Simulation summary

Al2O4Sr [P21] by r2SCAN+rVV10 -> volume 13.5 Å³/atom; vs observed: volume = 13.71 Å³/atom (diffraction)
Y3Rh [Pnma], no spin by r2SCAN meta-GGA -> formation energy -0.51 eV/atom
B2MgO4 [P21/c], ion: O, by: vacancy, directions: 1 by r2SCAN (on a learned potential's structures, which DFT didn't relax again where its forces were small, with any size correction from that potential's own relaxations) -> migration barrier for O by vacancies along the easiest path 1.02 eV
AlCaLa3S7 [P63] by a calculation of effective masses (r2SCAN on HSE06's structure, without spin-orbit coupling) -> holes' distance to the next band at their edge 0.00 eV
BaLi2Mg2Si2 [R-3m] by r2SCAN+rVV10 -> net magnetic moment 0.00 μB/atom
GeSmTi [I4/mmm] by r2SCAN meta-GGA (remark: 4f moments left out) -> largest atomic moment 1.03 μB, magnetisation 0.34 T, size of the spin polarisation at Fermi level 31 %, lead of parallel spins over the best other order 21 meV per magnetic atom
Al5Co2Hf [I4/mmm], (101) face by r2SCAN meta-GGA -> surface energy 2.06 J/m2
Bi-I by r2SCAN+D4 -> formation energy 0.00 eV/atom
GaInSe2 [P3m1] by rev-vdW-DF2 -> density 4.65 g/cm³, energy above competing phases 127 meV/atom
Hf7RuPd16Sn8 [Fm-3m] by r2SCAN meta-GGA -> net magnetic moment 0.06 μB/atom
N6YZr4 [Cmcm], (001) face by learned potential, on a structure that it relaxed and DFT didn't -> adsorption energy of CO by a learned potential, on a structure that it relaxed and DFT didn't -1.66 eV
Ga2Ni3Sc [C2/m] by r2SCAN meta-GGA -> net magnetic moment 0.00 μB/atom
N6Ti4Zr [C2/m] by DFT (PBEsol) -> bulk modulus 241 GPa
AgC6F5 [Cmcm] by DD-r2SCANH with spin-orbit coupling -> excess of the least direct gap over the band gap by DD-r2SCANH 0.54 eV
In3SbTe2 [Immm] by r2SCAN+rVV10 -> formation energy -0.32 eV/atom
Se3Si4Te [Pmn21], (001) face by band alignment in G0W0 (on r2SCAN's bands) -> ionisation energy by G0W0 4.75 eV, electron affinity by G0W0 at the most stable face 4.49 eV